DFT results

## ZnLi in P4/mmm
MS2 results
atomic volume: 13.8 Å3/atom
experiment: ZnLi (Fd-3m): volume 15.14 Å³/atom (diffraction)

## C₂SiN₄ in Imma
MACE-MPA-0 (machine-learned potential) results
remark: doubtful: it relaxed to a cell whose proportions differ from the given one's by over 8%
atomic volume: 8.2 Å3/atom

## zinc-blende BP
PBE results
atomic volume: 11.8 Å3/atom
experiment: volume 11.77 Å³/atom (diffraction)

## C15 NbCr2 in Fd-3m
PBE results
atomic volume: 13.9 Å3/atom
experiment: volume 14.13 Å³/atom (diffraction)

## Ni₆MoNb in P6̄m2, under 2.5 GPa
PBEsol results
atomic volume: 11.6 Å3/atom

## cotunnite (PbCl2) in Pnma, +1.5% biaxial strain in the (001) plane
PBEsol results
atomic volume: 26.0 Å3/atom
experiment: unstrained PbCl2 (Pnma): volume 25.91 Å³/atom (diffraction)

## TiMoIr3Co3 in P-4m2, -1% biaxial strain in the (001) plane
PBEsol results
atomic volume: 12.6 Å3/atom

## V₂HfSi₃ in Cmmm
PET-OMAD-S (machine-learned potential) results
atomic volume: 14.1 Å3/atom

## ZrMgH₆ in R3̄m
PET-OMAD-S (machine-learned potential) results
atomic volume: 6.8 Å3/atom

## VTaSe₅ in I4mm, under 3 GPa
PBEsol results
atomic volume: 33.8 Å3/atom

## NbTaLi₂O₆ in C2, +1.2% [010] uniaxial strain
PBEsol results
atomic volume: 12.0 Å3/atom

## Ga2Al3NAs4 in I-4m2
GFN1-xTB (tight binding) results
atomic volume: 19.9 Å3/atom

## Ni3Cu3Sn2 in Amm2, +1.5% biaxial strain in the (001) plane
MACE-MPA-0 (machine-learned potential) results
atomic volume: 13.8 Å3/atom

## NaK₂AsCl₆ in Fm3̄m, under 4 GPa
r²SCAN+D3(BJ) results
atomic volume: 23.8 Å3/atom

## In3GaP4 in P3m1
SevenNet-0 (machine-learned potential) results
atomic volume: 25.0 Å3/atom

## Ir₆TiBaSi₄ in P6/mmm
PET-OMat-S (machine-learned potential) results
atomic volume: 16.8 Å3/atom

## GaIn₅As₆ in P4̄m2, under 1.5 GPa
LDA results
atomic volume: 25.8 Å3/atom

## Ta₅Ge₃ in P6₃/mcm
r2SCAN results
atomic volume: 16.6 Å3/atom

## 2H-CuGaO2 in P63/mmc, +1.6% biaxial strain in the (0001) plane
AM05 results
atomic volume: 11.4 Å3/atom
experiment: unstrained CuGaO2 (R-3m): volume 11.32 Å³/atom (diffraction)

## Ru₂SrBaO₆ in Pmma, ordered Pmma structure with 67% unlike-atom pairs
PBEsol results
atomic volume: 12.2 Å3/atom

## SiGe in P3̄m1
Tersoff (force field) results
atomic volume: 21.3 Å3/atom

## InAuSr₄N₂ in Amm2, +3.6% [100] uniaxial strain
SevenNet-l3i5 (machine-learned potential) results
atomic volume: 25.8 Å3/atom

## Ni₆PdIrSi₈ in Pm
GFN1-xTB (tight binding) results
remark: doubtful: it relaxed to a cell whose proportions differ from the given one's by over 8%
atomic volume: 14.3 Å3/atom

## TaC in F-43m
PBEsol results
atomic volume: 13.8 Å3/atom
experiment: TaC (Fm-3m): volume 11.04 Å³/atom (diffraction)

## NbTa₅Sb₂ in P4̄m2, (001)-plane biaxial strain: +1%
PET-OMAD-S (machine-learned potential) results
atomic volume: 18.2 Å3/atom

## Ti₃S₂Se₄ in P3m1
PBE+D3(BJ) results
atomic volume: 19.7 Å3/atom

## WMoO6 in P21/m, +1% biaxial strain in the (001) plane
PET-MAD-S 1.6 (machine-learned potential) results
atomic volume: 14.2 Å3/atom

## PbCaSb4O12 in P-31m
SevenNet-l3i5 (machine-learned potential) results
atomic volume: 14.6 Å3/atom

## SnCdAgIr in P2₁, (100)-plane biaxial strain: -0.8%
PET-OMAD-S (machine-learned potential) results
atomic volume: 18.1 Å3/atom

## Ru₃NbTaTi in Pmm2
PBEsol results
atomic volume: 15.0 Å3/atom

## 1T-TaSe₂ in P3̄m1
optB88-vdW results
atomic volume: 22.9 Å3/atom
experiment: TaSe2 (P63/mmc): volume 21.75 Å³/atom (diffraction)

## Zr₂S₃Te in Pmn2₁, (010)-plane biaxial strain: -2%
LDA results
atomic volume: 22.6 Å3/atom